AcAgBi₂ [P4/nmm, #129] | r2SCAN+rVV10 | spin polarisation of the current, negative for the minority spin 0.0 %
AcRhC [P4₂/mmc, #131] | DFT-PBEsol | volume 20 Å³ per atom
NaAcGeS₄ [P2₁, #4] | DFT (r2SCAN) | net magnetic moment 0.0 μB per atom
LaTeCl [P4/nmm, #129] | a calculation of effective masses (r2SCAN on HSE06+D3's structure, without spin-orbit coupling) | mean hole mass 0.91 mₑ | density-of-states mass of the electrons 0.45 mₑ | electron mass in the lightest direction 0.34 mₑ | electron mass in the heaviest direction 0.84 mₑ | electrons' distance to the next band at their edge 1.28 eV | density-of-states mass of the holes 1.11 mₑ
ScMoB₃ [Cmcm, #63] | DFT (r2SCAN) | resistivity at 300 K of a square wire 8 nm wide in r2SCAN 37.9 μΩ cm
NaCu2S2 [R-3m] | r2SCAN+rVV10 | formation energy -0.6 eV per atom
MoSeS [Cm] | r2SCAN+rVV10 | net magnetic moment 0.0 μB per atom
LuCo2Si2 [I4/mmm] | DFT-PBEsol | density 8.44 g/cm³ | states at Fermi level 0.50 per eV per atom
Cd5Te4I2 [P-4m2] | DFT (r2SCAN) | density-of-states mass of the electrons 0.15 mₑ | electron mass in the lightest direction 0.14 mₑ | electron mass in the heaviest direction 0.18 mₑ | electrons' distance to the next band at their edge 1.26 eV | density-of-states mass of the holes 1.74 mₑ | hole mass in the lightest direction 0.61 mₑ
layered antiperovskite Li₇O₂Br₃ [I4/mmm, #139] | r2SCAN+rVV10 | volume 14 Å³ per atom [experiment: volume = 14.66 Å³/atom (diffraction)]
ScMgRu₂ [Fm3̄m, #225] | DFT-PBEsol | logarithmic mean energy of the phonons that couple 12.0 meV | London penetration depth without defects 45 nm | coherence length without defects 225 nm | spread of the superconducting gap over the Fermi surface 45 % | product of λ and the phonons' mean square energy 120 meV²
Li₅Sn₆ [Immm, #71] | r2SCAN+rVV10 | formation energy -0.3 eV per atom